| Formula | Symmetry | System | experimental value | Method | Remark | Result |
|---|---|---|---|---|---|---|
| CdI2-type hafnium disulfide | - | two-dimensional crystal, 2 layers | - | r²SCAN+rVV10 | - | energy of cleavage 0.30 J m-2 |
| RuPt intermetallic | No. 187 | (11-20) slab, 8.2 Å film | - | DFT-r2SCAN | - | E_surf 2.45 J m-2 |
| B1 hafnium carbide | - | (110) slab, 9.7 Å film | HfC (phase not stated): mean surface energy = 1.825 J/m² (1773 K, multiphase equilibrium) | MS2 | doubtful: it includes the strain energy of another functional's geometry | E_surf 3.96 J m-2 |
| TaW5 intermetallic | No. 10 | (100) slab, 5.5 Å film | - | DFT (LDA) | - | electronic DOS in a window of about ±0.2 eV centered on the Fermi energy 0.968 states/eV per atom |
| CsCl-type LiPd | Pm-3m | (110) surface, 6.2 Å film | - | DFT-PBEsol | - | work function Φ 4.04 eV |
| Li4AgCl5 | I4/mmm | (100) surface, 7.5 Å film | - | LAK | doubtful: it includes the strain energy of another functional's geometry | E_surf 0.35 J m-2 |
| α-germanium monosulfide | - | two-dimensional crystal, 2 layers | GeS (Pnma): band gap = 1.6 eV (nanostructure, 60 layers, absorption edge) | DFT (LDA) | - | calculated Eg 1.48 eV |
| MnFe6 intermetallic | No. 12 | (100) slab, 8.7 Å film | - | BLYP | doubtful: it includes the strain energy of another functional's geometry | E_surf 2.10 J m-2 |
| cobalt nickel silicide (Co2NiSi6) | No. 164 | point defect Co_Ni[0], 36-atom cell | - | DFT-PBEsol | doubtful | electronic DOS in a window of about ±0.4 eV centered on the Fermi energy 0.252 states/eV per atom |
| H2FeSO5 | No. 15 | - | - | DFT-r2SCAN | - | maximum site-projected spin moment 3.670 Bohr magnetons |
| barium calcium gallium phosphide (BaCaGa4P4) | No. 164 | (11-20) slab, 3.9 Å film | - | DFT-r2SCAN | - | E_vac − E_CBM 2.55 eV |
| tantalum niobium nitride (TaNbN) | No. 156 | (11-20) slab, 4.6 Å film | - | PW91 | - | work function Φ 3.06 eV |
| Ta3CN2 | No. 40 | (010) slab, 13.5 Å film | - | DFT-PBEsol | - | work function Φ 4.70 eV |
| tin lead oxide (SnPb3O4) | No. 107 | two-dimensional crystal, 2 layers | - | r²SCAN+rVV10 | doubtful | ionization energy 3.63 eV |
| rubidium lanthanum gold oxide (RbLaAu4O8) | No. 82 | point defect Va_O[0] (site 2 of 2), 28-atom cell | - | DFT-PBEsol | - | calculated largest energy gap near the Fermi level 0.950 eV; calculated ε(lowest unoccupied) − ε(highest occupied) 0.950 eV |
| ordered ZnS0.5Se0.5 | No. 156 | - | - | PET-OMAD-S+D3(BJ) (machine-learned potential) | - | formation enthalpy -0.72 eV atom⁻¹ |
| ordered ZnS0.6Se0.4 | No. 160 | - | - | DFT-PBE | - | a 3.930 angstrom; cell parameter along the c axis 48.27 angstrom; crystallographic density Dx 4.483 g/cc; mean nearest-neighbor separation 2.380 angstrom; minimum atomic pair distance r_min 2.352 angstrom |
| tantalum pentoxide | No. 55 | point defect Ta_i[0], 28-atom cell | - | DFT-r2SCAN | - | net magnetic moment of the simulation cell (spin only) 1 Bohr magnetons; maximum site-projected spin moment 0.620 Bohr magnetons |
| Nb4V2C3N3 | C2/m | - | - | PET-OMat-S (machine-learned potential) | - | min. optical phonon freq. at Γ (imag. as negative) 86.68 cm⁻¹ |
| Sn3V2O8 | C2 | sheet, 3 layers | - | rev-vdW-DF2 | - | ionization energy 5.77 eV |
| rock-salt VC | Fm-3m | (001) surface, 14.4 Å film | VC (Fm-3m): mean surface energy = 1.35 J/m² | DFT (LDA) | doubtful: it includes the strain energy of another functional's geometry | E_surf 1.79 J m-2 |
| Sc6AlInN8 | P2/m | - | - | DFT-PBE | - | average nearest-neighbor distance around In (CN = 6) 2.286 angstrom; average nearest-neighbor distance around Al (CN = 6) 2.169 angstrom |
| ordered AlAs0.5Sb0.5 | No. 160 | - | - | PBE0@PBE | - | calculated Eg 1.75 eV |
| InAl4P3As2 | No. 160 | point defect Va_Al[0] (site 1 of 4), 40-atom cell | - | revTPSS | doubtful: the moment doesn't fit the electron count, so bands are partly filled on this k-mesh | net magnetic moment of the simulation cell (spin only) 1.222 Bohr magnetons; maximum site-projected spin moment 0.138 Bohr magnetons |